Calculated properties

H-form P4O10 by PET-OMATPES (a learned potential that was trained on r2SCAN), at its own relaxed structure and not DFT's -> energy of formation -2.06 eV per atom [lab value: formation enthalpy = -2984 kJ/mol (hexagonal, 298.15 K, relative to white P)]
α-PtTi by BEEF-vdW -> energy of formation -0.88 eV per atom
Al2CuO4 (space group #227) by revPBE+D3 -> energy of formation -2.17 eV per atom [lab value: formation enthalpy = -1823 kJ/mol (298 K)]
scheelite-type MoPbO4 by r2SCAN+D4 (remark: without LO-TO splitting) -> top optical phonon 887 cm⁻¹ [lab value: highest zone-centre phonon = 866 cm⁻¹ (powder, Raman)]
VOCl (space group #59) by PBE0 (remark: in its own antiferromagnetic order) -> net moment 0.00 μB per atom
Ni2MnIn (space group Fm-3m) by vdW-DF-cx -> lattice constant a 5.978 Å [lab value: a = 6.069 Å (cubic L2_1 austenite, powder, 300 K, XRD)]
HgCs2Cl4 (space group #62) by revPBE+D3 -> energy of formation -1.57 eV per atom
δ′-Al3Li by optB88-vdW -> energy of formation -0.14 eV per atom
ferberite (FeWO4) (space group P2/c) by BLYP -> volume 11.6 Å³ per atom [lab value: volume = 11.13 Å³/atom (diffraction)]
B1 SrTe, on the r2SCAN+rVV10 structure by CAM-B3LYP -> calculated least direct gap 6.05 eV [lab value: smallest direct gap = 3.6 eV (optical spectroscopy)]
FeB-type TiSi (space group Pnma) by optB88-vdW -> lattice constant a 6.562 Å, lattice constant b 3.642 Å, lattice constant c 5.008 Å [lab value: a = 6.55, b = 3.64, c = 4.99 Å (published cell of synthetic TiSi, on the paper's own axes)]
pyrite-type CoSe2 by BLYP -> energy of formation -0.16 eV per atom [lab value: formation enthalpy = -105.5 kJ/mol (298.15 K, selected mean of calorimetric and electrochemical cell values)]